Calculated properties

1. hexagonal Li3Sb [P63/mmc]: DFT (PBEsol) (remark: without LO-TO splitting) top zone-centre optical mode 424 cm-1
2. trigonal In3GaSe2S2 [P3m1], -2% (0001) biaxial strain: PBE+D3(BJ) frequency of the lowest Γ-point optical mode (negative values denote imaginary frequencies) 19.15 cm-1
3. tetragonal Pb3Hf2TiO9 [P4/mmm]: MACE-MPA-0 (machine-learned potential) atomic volume 14 Å³ per atom
4. monoclinic TaCo2As12 [C2/c]: DFT (PBE) magnetization M 0.0 μ_B/atom
5. orthorhombic silica [Fddd], +1% equibiaxial strain in (001), other strain components zero: BKS (force field) strain energy per atom 2.587 meV atom⁻¹, mean biaxial stress (tension positive) 2.976 GPa
6. monoclinic HfSi4C5 [Cm]: GFN1-xTB (tight binding) (remark: doubtful) electron effective mass m* 1.03 mₑ
7. trigonal Hf2ZrVSe8 [P-3m1]: RPBE (remark: doubtful: it includes the strain energy of another functional's geometry) E_form -1.2 eV atom⁻¹
8. tetragonal lead titanate: PW91 (remark: doubtful: it includes the strain energy of another functional's geometry) E_form -2.3 eV atom⁻¹ [observed: formation enthalpy = -1198.7 kJ/mol (macedonite, 298.15 K)]
9. vanadium disulfide, freestanding sheet: vdW-DF (remark: doubtful) average DOS within approximately ±0.2 eV of the Fermi level 0.448 states/eV per atom, average in-plane Young's modulus Y2D 56.10 N/m, maximum local spin moment 1.037 Bohr magnetons
10. Ti2PbCN2 [P3m1]: r²SCAN+rVV10 (remark: doubtful: the gap is so narrow that the bands may be crossed or inverted) calculated electronic band gap 0.1 eV
11. GeBi2Te4 [R-3m], at 4 GPa: GFN1-xTB (tight binding) atomic volume 27 Å³ per atom [observed: GeBi2Te4 (R-3m) at ambient pressure: volume = 29.61 Å³/atom (diffraction)]
12. trigonal CoCu [P3m1], +0.5% (0001) biaxial strain: AM05 magnetization M 0.8 μ_B/atom
13. ZnCdO2 [P4/mmm], +2.4% biaxial strain in the (100) plane: r2SCAN meta-GGA length of lattice vector c 4.623 angstrom, mass density 7.341 g/cm³, mean nearest-neighbor separation 2.267 angstrom, smallest first-neighbour distance of cadmium 2.267 angstrom, longest Cd–neighbour distance in the first coordination sphere 2.312 angstrom, ε⊥ (normal to the (100) plane) -2.197 %
14. monoclinic Cs6ZnSnTe6 [Cm]: PET-OMat-S+D3(BJ) (machine-learned potential) frequency of the lowest Γ-point optical mode (negative values denote imaginary frequencies) 21.05 cm-1
15. orthorhombic FeCoPtMn [Pmmm]: DFT (PBEsol) (remark: not the ground state) magnetization M 1.0 μ_B/atom
16. LaB6 [Pm-3m]: PET-MAD-S 1.6 (machine-learned potential) atomic volume 10 Å³ per atom [observed: volume = 10.26 Å³/atom (diffraction)]
17. tetragonal Mn4Ir7P6 [I4/mmm]: DFT (PBE) maximum local spin moment 3.890 Bohr magnetons
18. tetragonal Ba2ZrTaO6 [P4/mmm], -2% [100] uniaxial strain: DFT (PBE) length of lattice vector c 8.411 angstrom, mass density 7.404 g/cm³, mean nearest-neighbor separation 2.230 angstrom, smallest first-neighbour distance of oxygen 2.040 angstrom, longest O–neighbour distance in the first coordination sphere 2.166 angstrom, mean transverse normal strain 0.461 %
19. triclinic SnGeSi2O8 [P1], +1.2% (001) biaxial strain: PET-OMAD-S (machine-learned potential) strain energy per atom 0.436 meV atom⁻¹, mean biaxial stress (tension positive) 0.374 GPa
20. scheelite strontium tungstate [I41/a], 2.5 GPa: rev-vdW-DF2 (remark: doubtful) electron effective mass m* 2.89 mₑ
21. α-gallium nitride, at the lattice parameters of AlN: B3LYP calculated electronic band gap 4.3 eV [observed: unstrained GaN (hexagonal, P63mc): band gap = 3.45 eV]
22. tetragonal La2TiRuO6 [P4/mmm]: r2SCAN meta-GGA average DOS within approximately ±0.2 eV of the Fermi level 0.219 states/eV per atom
23. monoclinic TaW4 [C2/m], -1.2% (001) biaxial strain: DFT (PBE) average DOS within approximately ±0.2 eV of the Fermi level 0.376 states/eV per atom, strain energy per atom 7.343 meV atom⁻¹, mean biaxial stress (tension positive) -6.056 GPa
24. tin diselenide, freestanding sheet, in-plane strain: +2%, biaxial: RPBE electron affinity (EA) 5.0 eV